According to MACE-MPA-0+D3(BJ) (machine-learned potential), fergusonite lutetium orthoniobate [C2/c, #15] has an atomic volume of 11.9 A^3/atom. According to r2SCAN, Hg2SnGeP4 [I-4, #82] has an atomic volume of 23.9 A^3/atom. According to rev-vdW-DF2, 2H-gallium monosulfide (under uniaxial strain of -1.5% in the [11-20] direction) has an atomic volume of 21.5 A^3/atom. In the lab, unstrained GaS (P63/mmc) shows a volume of 21.57 Å³/atom (diffraction). According to BLYP, CsHgTlCl6 [P312] has an atomic volume of 39.3 A^3/atom. At the PET-OMAD-S (machine-learned potential) level, cobalt monosilicide [C2/m, #12] shows an atomic volume of 11.4 A^3/atom. At the HSE06 level, NaAgPbSe2 [P2/c, #13] shows an atomic volume of 28.1 A^3/atom. At the r²SCAN+D3(BJ) level, CFN [Pmmn, #59] shows an atomic volume of 17.0 A^3/atom. At the PET-OMAD-S (machine-learned potential) level, InGa5P2As4 [Pm, #6] (-1.2% biaxial strain parallel to (001)) shows an atomic volume of 22.3 A^3/atom. According to SevenNet-l3i5 (machine-learned potential), SrCu2BiF8 [P-1, #2] has an atomic volume of 14.9 A^3/atom. At the PET-OMAD-S (machine-learned potential) level, Hf3InN [Pm-3m] shows an atomic volume of 17.2 A^3/atom. At the PBEsol level, MgZn2Se2Te [P3m1, #156] shows an atomic volume of 25.5 A^3/atom. At the optB86b-vdW level, Cd3SnS2Se2 [Pmm2, #25] shows an atomic volume of 22.6 A^3/atom.